{"compound": "tetragonal NiRhAs", "space_group": "P4/nmm, #129", "system": "(100) facet, film 8.9 angstroms in thickness", "method": "r2SCAN", "density of states within about 0.2 eV of the Fermi energy [states/eV per atom]": 0.501}
{"compound": "AlWCN", "space_group": "P3m1", "system": "(11-20) surface, 9.4 Å film", "method": "PET-OMat-S (machine-learned potential)", "surface energy per unit area [J m⁻²]": 1.60}
{"compound": "orthorhombic ordered PtGe0.5Si0.5", "space_group": "Pmc21, #26", "system": "Ga_Ge defect, site fraction 1/8", "method": "r2SCAN+SOC", "remark": "doubtful: it includes the strain energy of another functional's geometry", "ΔE_sub [eV]": -0.88}
{"compound": "monoclinic MoW6", "space_group": "C2/m, #12", "method": "EAM (force field)", "polycrystalline shear modulus in the Voigt-Reuss-Hill approximation [GPa]": 154.0, "Young's modulus E in the Hill approximation [GPa]": 394.9, "Voigt-Reuss-Hill Poisson ratio ν_VRH": 0.282, "polycrystalline longitudinal sound velocity [km/s]": 5.322, "isotropic aggregate V_S [km/s]": 2.930, "Debye temperature Θ_D from the average sound velocity [K]": 387.0}
{"compound": "BiSbSeTe2", "space_group": "R3m", "system": "I substituting for Te (next to 3 Bi), under +1.5% of biaxial strain in the (0001) plane, 12.5% I", "method": "PBE+D3(BJ)", "a-axis length [Å]": 4.306, "c [Å]": 29.23, "mean distance between the dopant and its 3 nearest neighbours [Å]": 3.195, "ΔV_atom/V_atom [%]": 0.700}
{"compound": "tetragonal AlLaGe", "space_group": "I41md, #109", "method": "PBE", "density of states within about 0.4 eV of the Fermi energy [states/eV per atom]": 0.327}
{"compound": "rhombohedral AlAg", "space_group": "R-3m, #166", "system": "(10-10) facet, film 5.9 angstroms in thickness", "method": "PBEsol", "density of states within about 0.2 eV of the Fermi energy [states/eV per atom]": 0.356}
{"compound": "rhombohedral Zr3CN", "space_group": "R-3, #148", "system": "Hf_Zr defect, site fraction 1/18", "method": "r2SCAN", "density of states within about 0.4 eV of the Fermi energy [states/eV per atom]": 0.572}
{"compound": "orthorhombic NiPtSi2", "space_group": "Pmc21, #26", "method": "PBEsol", "a-axis length [Å]": 3.429, "cell parameter along the b axis [Å]": 5.785, "c [Å]": 5.372, "ρ_calc [g/cm3]": 9.659, "⟨d_NN⟩ [Å]": 2.316, "minimum interatomic distance [Å]": 2.295}
{"compound": "MgZnO2", "space_group": "Pmn21", "method": "RPBE", "remark": "doubtful: it includes the strain energy of another functional's geometry", "enthalpy of formation [eV per atom]": -1.85}
{"compound": "sudburyite (PdSb)", "space_group": "P63/mmc", "system": "(10-10) surface, 7.0 Å film", "method": "PBE", "work function φ [eV]": 4.59}
{"compound": "β-MoGe2", "system": "(110) facet, film 11.8 angstroms in thickness", "method": "PBE", "surface energy per unit area [J m⁻²]": 1.67}
{"compound": "hexagonal Pt4FeY", "space_group": "P-6m2, #187", "method": "SevenNet-0 (machine-learned potential)", "enthalpy of formation [eV per atom]": -0.59}
{"compound": "tetragonal LaI2", "space_group": "I4/mmm, #139", "system": "2D sheet, 2-layer stack", "method": "PBEsol+D3(BJ)", "density of states within about 0.2 eV of the Fermi energy [states/eV per atom]": 0.389}
{"compound": "tetragonal ordered LiBa0.5Sr0.5H3", "space_group": "P4/mmm, #123", "system": "O_H defect (site 3 of 3), 8.33% O doping", "method": "HSE06", "remark": "doubtful: the moment doesn't fit the electron count, so bands are partly filled on this k-mesh", "calculated largest spacing between adjacent energy levels near the Fermi level [eV]": 2.771, "calculated energy gap between occupied and unoccupied states [eV]": 0.000, "net spin magnetic moment per cell [Bohr magnetons]": 0.750, "max. atomic spin moment m_s [Bohr magnetons]": 0.229}
{"compound": "trigonal ordered Ga0.5Al0.5P", "space_group": "P3m1, #156", "system": "(11-20) facet, film 5.8 angstroms in thickness", "method": "r2SCAN", "IP [eV]": 5.97}
{"compound": "tetragonal NbTaMgO6", "space_group": "P-421m, #113", "method": "PBEsol", "lowest optical phonon frequency at Γ (imaginary shown as negative) [cm⁻¹]": -45.83, "direction-averaged optical dielectric constant": 5.561, "directionally averaged long-wavelength refractive index": 2.358, "linear birefringence (e-ray index minus o-ray index)": 0.101}
{"compound": "Cu2Al5", "space_group": "P-1", "system": "(010) surface, 17.0 Å film", "method": "PBE+D3(BJ)", "calculated band gap [eV]": 0.00}
{"compound": "orthorhombic AgNiY2Mg", "space_group": "Cmmm, #65", "method": "PBEsol", "enthalpy of formation [eV per atom]": -0.36}
{"compound": "rhombohedral Ti4C3N", "space_group": "R-3m, #166", "system": "(11-20) facet, film 4.6 angstroms in thickness", "method": "PBE", "density of states within about 0.2 eV of the Fermi energy [states/eV per atom]": 0.506}
{"compound": "ordered Cd0.5Hg0.5S", "system": "(11-20)-oriented slab, approximately 8 Å thick, {110} in cubic notation, with selenium replacing the outermost sulfur", "method": "LDA", "IP [eV]": 5.74}
{"compound": "FeB-type TiSi", "system": "(001) facet, film 5.0 angstroms in thickness", "method": "rev-vdW-DF2", "remark": "doubtful: it includes the strain energy of another functional's geometry", "surface energy per unit area [J m⁻²]": 2.62}
{"compound": "CsFeS2", "space_group": "Imm2", "system": "P substituting for S (6-fold site), 1 in 16", "method": "r2SCAN", "net spin magnetic moment per cell [Bohr magnetons]": 1, "max. atomic spin moment m_s [Bohr magnetons]": 3.271}
{"compound": "NiSi", "system": "(001)-oriented slab, around 11 angstroms thick, outermost nickel swapped out for titanium", "method": "r2SCAN", "density of states within about 0.2 eV of the Fermi energy [states/eV per atom]": 0.506}
{"compound": "trigonal ordered PtSSe0.5Te0.5", "space_group": "P3m1, #156", "system": "2D sheet, 1 monolayer", "method": "PET-MAD-S 1.6 (machine-learned potential)", "remark": "doubtful: it includes the strain energy of another functional's geometry", "enthalpy of formation [eV per atom]": -0.39}
{"compound": "monoclinic ordered In0.2Ga0.4Al0.4P", "space_group": "Pm, #6", "method": "TPSS", "remark": "doubtful: it includes the strain energy of another functional's geometry", "Ga3Al2P5–In3Al2P5 mixing energy (Cm endmembers as reference) [meV atom⁻¹]": 7.975}
{"compound": "CdZnTe2", "space_group": "P-4m2", "system": "In substituting for Zn, under -2% of biaxial strain in the (001) plane, 12.5% In", "method": "PBEsol+D3", "remark": "doubtful", "net spin magnetic moment per cell [Bohr magnetons]": 0.000, "max. atomic spin moment m_s [Bohr magnetons]": 0.000}
{"compound": "trigonal ordered MoS0.5Se1.5", "space_group": "P3m1, #156", "system": "neutral S_Mo defect (next to 3 S and 3 Se), in-plane strain: -1% biaxial, plane: (0001), cell size: 24 atoms, μ_i = μ_i(pure element)", "method": "LDA", "remark": "doubtful: it includes the strain energy of another functional's geometry", "E_form [eV]": 5.61}
{"compound": "orthorhombic NbHfC2", "space_group": "Pmmn, #59", "system": "(010) facet, film 4.6 angstroms in thickness", "method": "WC", "remark": "doubtful: it includes the strain energy of another functional's geometry", "surface energy per unit area [J m⁻²]": 2.12}
{"compound": "tetragonal Al2PtIr", "space_group": "P4/mmm, #123", "system": "neutral Al_Pt defect, supercell of 32 atoms", "method": "PW91", "density of states within about 0.4 eV of the Fermi energy [states/eV per atom]": 0.278}
{"compound": "cubic SrH2", "space_group": "Fm-3m, #225", "method": "PBE", "average volume per atom [Å³ per atom]": 16.9, "observed": "SrH2 (Pnma): volume = 14.93 Å³/atom (293 K, diffraction)"}
{"compound": "CaF2", "space_group": "Fm-3m", "system": "neutral F vacancy, 24-atom cell", "method": "r2SCAN", "net spin magnetic moment per cell [Bohr magnetons]": 1, "max. atomic spin moment m_s [Bohr magnetons]": 0.030}